Simulation summary

* TiRuO4(010) slab (space group Cmmm), 6.7 Å slab: GGA-PBE magnetic moment 0.30 μ_B/atom
* MoTaC2(100) slab (space group Imm2), 4.4 Å slab: GGA-PBEsol N(E) within ~0.2 eV of EF 0.704 states/eV per atom
* ScZrCu2 (space group P4/mmm), (110) surface, 6.8 Å film: GGA-PBE N(E) within ~0.2 eV of EF 1.152 states/eV per atom
* Mo3Nb2(001) slab (space group C2/m), 13.7 Å slab: r2SCAN meta-GGA N(E) within ~0.2 eV of EF 0.737 states/eV per atom
* NaLiAl2O4 (space group C2221): r2SCAN meta-GGA hole eff. mass (directional harmonic avg.) 2.674 mₑ, polycrystalline shear modulus in the Voigt-Reuss-Hill approximation 46.10 GPa, Hill Young's modulus EH 118.1 GPa, highest Γ-point phonon frequency of the simulation cell 878.8 1/cm, E_mix (ref. LiAlO2 and NaAlO2, both P41212) 21.79 meV per atom, Poisson's ratio from the Hill-averaged bulk and shear moduli 0.281
* AlGaO3(11-20) slab (space group R3c), 9.9 Å slab: GGA-PBE calculated Eg^dir 2.132 eV; vs observed: AlGaO3 (alloy, R-3c): band gap = 6.45 eV (film, XPS energy-loss onset)
* bct carbon (space group I4/mmm): HSE06 hybrid DFT calculated band gap 3.47 eV; vs observed: C (phase not stated): band gap = 5.4 eV
* Ca3NAs (space group Pnma): GGA-PBEsol a-axis length 6.659 angstrom, lattice constant b 9.461 angstrom, lattice parameter c 6.659 angstrom, volumetric mass density 3.312 g/cm³, ⟨dNN⟩ 2.513 angstrom, minimum interatomic distance 2.377 angstrom; vs observed: a = 6.725, b = 9.54, c = 6.73 Å (diffraction, on the paper's own axes)